compound & space group & case & measured & theory & remark & result \\
\hline
AlB$_{2}$NSb$_{2}$ & P3m1, no. 156 & - & - & LDA & - & calculated band gap 0.0 eV \\
CuInSiTe$_{4}$ & I$\bar{4}$, no. 82 & - & - & MACE-MPA-0 (machine-learned potential) & - & lowest optical phonon at the zone centre (negative if imaginary) 52.06 cm⁻¹ \\
Zr$_{2}$Ta$_{2}$C$_{3}$ & C2/m, no. 12 & at p = 1.5 GPa & - & r²SCAN & - & lattice constant a 10.95 Å; lattice constant b 3.252 Å; lattice constant c 5.515 Å; density 10.14 g/cm³; mean distance to the nearest neighbour 2.199 Å; shortest distance from Zr to its first shell of neighbours 2.294 Å \\
Re3S4Te2 & P3m1 & - & - & rev-vdW-DF2 & - & formation energy -0.1 eV per atom \\
K$_{2}$CuC$_{2}$O$_{6}$ & Fdd2, no. 43 & - & volume = 14.11 Å³/atom (diffraction) & PBEsol & - & volume 14 Å³ per atom \\
Pt2Cu3Au3 & Pm & Pm order with 33% unlike pairs & - & SevenNet-0 (machine-learned potential) & - & energy relative to the P2/m order with 67% unlike pairs 60.55 meV/atom \\
Pt$_{8}$Al & I4/mmm, no. 139 & - & - & OFR2 & - & volume 15 Å³ per atom \\
Ca$_{2}$PtRhSi$_{2}$ & P2$_{1}$/m, no. 11 & (001) plane strained biaxially by -1.5% & - & r²SCAN & - & lattice constant a 7.142 Å; lattice constant b 3.987 Å; lattice constant c 8.191 Å; density 6.185 g/cm³; mean distance to the nearest neighbour 2.630 Å; shortest distance from Pt to its first shell of neighbours 2.466 Å \\
C40 CrSi$_{2}$ & P6$_{2}$22, no. 180 & uniaxial strain ε = -0.5% along [0001] & - & r²SCAN & - & energy relative to the unstrained cell 0.379 meV/atom; uniaxial stress, positive in tension -2.088 GPa \\
C10H16N2O3Te4 & C2/c & - & - & HSE06+D3(BJ) & without LO-TO splitting & highest zone-center phonon 3400 cm⁻¹ \\
Zr6CSb & R-3 & - & - & SevenNet-0 (machine-learned potential) & - & bulk modulus 76 GPa \\
MgGa$_{2}$SiO$_{6}$ & R3, no. 146 & - & - & HSE06+BSE & - & median energy of the optical transitions 10.55 eV \\
Sr$_{3}$B$_{2}$O$_{6}$ & R$\bar{3}$c, no. 167 & - & - & PBEsol & - & formation energy -3.0 eV per atom \\
BaAg$_{2}$InSe$_{4}$ & I$\bar{4}$2m, no. 121 & - & - & PBEsol & - & formation energy -0.7 eV per atom \\
SrNb2O6 & P-31m & at 7.5 GPa & - & r²SCAN & doubtful & hole mass (harmonic mean over directions) 1.123 m_e \\
Li$_{4}$ZrS$_{4}$ & I$\bar{4}$2m, no. 121 & - & - & HSE06 & - & calculated band gap 3.9 eV \\